| Formula | Symmetry | Case | observed | Method | Remark | Computed direct gap Eg^dir [eV] |
|---|---|---|---|---|---|---|
| calcite-type gallium borate | - | on the r2SCAN structure | - | r²SCAN0 | - | 7.53 |
| InHg7S6Cl5 | P-1, No. 2 | - | - | revPBE+D3 | - | 1.59 |
| BaGd2ZnO5 | Pnma | - | - | r²SCAN0 | - | 5.66 |
| InTlP2Se6 | P-1, No. 2 | - | - | BEEF-vdW | - | 1.56 |
| inverse spinel copper(II) ferrite | Imma, No. 74 | - | - | r²SCAN0 | - | 3.96 |
| Ba4B11O20F | Cmc21, No. 36 | on the r2SCAN structure | - | HSE06 with spin-orbit coupling | - | 6.69 |
| δ-erbium sesquisulfide | - | on the r2SCAN structure | band gap 2.58 eV (monoclinic, single crystal) | HISS | 4f levels left out | 2.72 |
| Pb3B3O10N | Pnma, No. 62 | - | - | DFT (PBE) | - | 3.13 |
| Zn3P2S8 | P-4n2, No. 118 | on the r2SCAN structure | band gap 3.12 eV (optical) | DD-r²SCANH with spin-orbit coupling | - | 3.99 |
| calcite-type FeBO3 | R-3c | - | - | r²SCANh | - | 3.13 |
| scheelite-type barium molybdate | - | - | optical gap 4.43 eV (at an unstated temperature, by optical absorption, on a single crystal) | HSE06+D3 | - | 5.74 |
| ZnHoCsTe3 | Cmcm, No. 63 | on the r2SCAN+rVV10 structure | band gap 2.12 eV (orthorhombic, approximate) | G₀W₀@HSE06 | 4f levels left out | 2.83 |
| RbY(TeO3)2 | Pnma | - | - | PBE+D3 | - | 3.02 |
| trirutile zinc antimonate | - | on the r2SCAN structure | band gap 3.31 eV (single crystal, 295 K, UV-vis absorption edge) | G₀W₀@r²SCAN | - | 3.24 |
| Hg3AsS4Br | P63mc, No. 186 | on the r2SCAN structure | - | LC-ωPBE | - | 7.43 |
| ThO2 | Fm-3m | - | band gap 5.75 eV | HSE06, corrected for spin-orbit coupling | - | 6.19 |